Crystal, Space group, System, Theory, Calculated VBM–CBM gap [eV], lab value
orthorhombic InAl2P2As, "Imm2, #44", -, HSE06, 2.0, -
monoclinic ordered SnS1.5Se0.5, "Pm, #6", "freestanding sheet, thickness of 2 layers", SCAN, 1.2, -
trigonal lead aluminum hafnium oxide (PbAl2HfO6), "P-3m1, #164", "(11-20) surface plane, slab thickness = 5.2 Å", LDA, 2.0, -
B1 PbSe, -, -, r²SCAN, 0.7, band gap = 0.27 eV (halite)
C40 NbSi2(0001) surface, "P6_422, #181", slab thickness = 13.2 Å, PBE, 0.0, "bulk NbSi2 (P6222): band gap = 0 eV (a metal, no gap)"
TlI, Cmcm, "sheet, 2 layers", rev-vdW-DF2, 2.3, bulk TlI (Cmcm): band gap = 2.79 eV
rhombohedral ordered Mg0.5Zn0.5O(10-10) surface, "R-3m, #166", slab thickness = 3.5 Å, HSE06+D3(BJ), 2.9, "Mg0.5Zn0.5O (alloy): band gap = 4.5 eV (film, metastable solid solution)"
hexagonal diamond Si(11-20) surface, "P6_3/mmc, #194", H-terminated 11.4 Å slab, HSE06, 1.8, "bulk Si (4-layer polytype, P63/mmc): band gap = 1.2 eV (optical transmission)"
orthorhombic Na2LiN3O6(010) surface, "Imm2, #44", slab thickness = 5.1 Å, revPBE, 2.4, -
IrSbTe, Pca21, "(010) surface, 12.8 Å film", HSE06@PBE, 0.9, -
hexagonal cesium nickel chloride (CsNiCl3), "P6_3/mmc, #194", "(11-20) surface plane, slab thickness = 10.6 Å", vdW-DF2, 0.5, "bulk CsNiCl3 (P63/mmc): optical gap = 3.51 eV (powder, diffuse reflectance)"
ZnZrO3, R3c, -, PBEsol, 3.7, -